DFT results

When tetragonal Li2CsICl2 (I-42m, No. 121) is calculated with DFT (PBEsol) (remark: without LO-TO splitting), the highest phonon wavenumber at q = 0 (without LO–TO splitting) is 385 1/cm.
When monoclinic ordered KAuSe0.5S2.5 (C2, No. 5) is calculated with hybrid DFT (HSE06), the formation enthalpy is -0.49 eV/atom.
When rhombohedral InB4P4Sb (R3m, No. 160) is calculated with DFT (r2SCAN), the density of states within about 0.2 eV of the Fermi energy is 0.151 states/eV per atom.
We ran HISS on monoclinic Au3Zn8 intermetallic (C2/m, No. 12) and found that its volume is 15.0 Å³ per atom.
We ran hybrid DFT (HSE06) on tetragonal CdCo2AsP (I4mm, No. 107) (remark: doubtful) and found that its volume is 14.4 Å³ per atom.
We ran DFT (PBEsol) on hexagonal UFeGa intermetallic (P-62m, No. 189) (+0.8% uniaxial deformation along [0001]) and found that its average lateral strain is -0.332 %.
We ran DFT (r2SCAN) on trigonal PbHg3SSe3 (P3m1, No. 156) ((0001) biaxial strain, ε = -4.5%) (remark: doubtful: the gap is so narrow that the bands may be crossed or inverted) and found that its computed smallest direct gap is 0.155 eV.
We ran DFT (LDA) on Be2Ge2P3As (C2) and found that its volume is 17.5 Å³ per atom.
We ran SevenNet-0 (machine-learned potential) on tetragonal Hf4NiSb (hafnium nickel antimonide) (P4/mcc, No. 124) and found that its formation enthalpy is -0.40 eV/atom.
When cubic MnNi7 intermetallic (Fm-3m, No. 225) (under 4 GPa) is calculated with PBEsol+SOC, the density of states within about 0.2 eV of the Fermi energy is 1.245 states/eV per atom, the largest single-site spin moment (m_max) is 3.120 μ_B and the magnitude of the largest atomic orbital magnetic moment is 0.062 μ_B.
We ran DFT (r2SCAN) on Cd5Mg2Se2Te5 (R3m) and found that its volume is 32.8 Å³ per atom.
We ran hybrid DFT (HSE06) on orthorhombic In2AsPS6 (Imm2, No. 44) and found that its unit cell dimension a is 7.194 Å, its unit cell dimension b is 8.131 Å, its unit-cell parameter c is 9.151 Å, its D_calc is 3.275 g/cm3 and its average nearest-neighbor distance is 2.287 Å.
As measured, Ba2BiTaO6 (R-3) has a band gap of 3.2 eV (film, 40 nm, optical absorption). When monoclinic Ba2BiTaO6 (+2% uniaxial deformation along [100]) is calculated with hybrid DFT (HSE06), the computed smallest direct gap is 3.594 eV.
We ran DFT (PBEsol) on rhombohedral Mg2LuBiO6 (magnesium lutetium bismuth oxide) (R3, No. 146) and found that its electron band mass is 0.40 m0.
When rhombohedral Sc6WO12 (scandium tungsten oxide) (R-3, No. 148) is calculated with DFT (PBEsol), the hole conductivity effective mass (directional harmonic mean) is 1.090 m0.
We ran DFT (r2SCAN) on SrCaFeGeO6 (F-43m) and found that its computed E_gap is 0.00 eV.
When tetragonal TaCo4Ge5 (tantalum cobalt germanide) (P4/mmm, No. 123) is calculated with WC, the net magnetization is 0.22 Bohr magnetons per atom.
In the lab, unstrained AlAs (zinc blende, F-43m) shows a highest zone-centre phonon of 363 cm⁻¹ (Raman). When WZ aluminum arsenide (-2% uniaxial deformation along [0001]) is calculated with DFT (PBEsol) (remark: without LO-TO splitting), the highest phonon wavenumber at q = 0 (without LO–TO splitting) is 365 1/cm.
We ran PBEsol+SOC on tetragonal Sc4TaCd5 intermetallic (P4/mmm, No. 123) and found that its density of states within about 0.2 eV of the Fermi energy is 0.962 states/eV per atom.
When orthorhombic WCu6Ti5 intermetallic (Cmmm, No. 65) is calculated with DFT (PBEsol), the volume is 13.9 Å³ per atom.
When SbAlB2P4 (P3m1) (on the lattice of GaAlB2P4) is calculated with TASK, the density of states within about 0.2 eV of the Fermi energy is 0.377 states/eV per atom.
We ran EAM (force field) on tetragonal Ti4AgAl5 intermetallic (P4/mmm, No. 123) and found that its bulk modulus K is 72 GPa.
We ran SCAN+rVV10 on orthorhombic Ba3Si4 (barium silicide) (Immm, No. 71) and found that its density of states within about 0.2 eV of the Fermi energy is 0.505 states/eV per atom.
When tetragonal Mn2CoGe (manganese cobalt germanide) (P4/mmm, No. 123) ((001) biaxial strain, ε = +3%) is calculated with MACE-MPA-0 (machine-learned potential), the total energy per atom referenced to zero strain is 8.075 meV/atom and the average in-plane stress (tensile positive) is 3.247 GPa.